According to r²SCAN+U+rVV10, MnGeO₂ [P2₁] has a V/N of 13.0 Å³/atom.
At the DFT (r2SCAN) level, CuTiB [Cmcm] shows a V/N of 10.8 Å³/atom.
At the r²SCAN+rVV10 level, LuCa₃Sb₃ [Cc] shows a V/N of 28.8 Å³/atom.
At the r²SCAN+rVV10 level, C20H14F4N4O2 [P-1] shows a V/N of 9.2 Å³/atom. When it is measured, the volume is 9.51 Å³/atom (291 K, diffraction).
At the DFT (r2SCAN) level, Bi₂RhTi₈ [C2/m] shows a V/N of 18.0 Å³/atom.
According to r²SCAN+rVV10, Ba₃Sb₂ (tribarium diantimonide) [R3̄c] has a V/N of 51.2 Å³/atom.
At the DFT (r2SCAN) level, TaSc₄N₅ [Immm] shows a V/N of 11.1 Å³/atom.
According to DFT (r2SCAN), ZnAg₇Ca₂ [P4̄m2] has a V/N of 21.3 Å³/atom.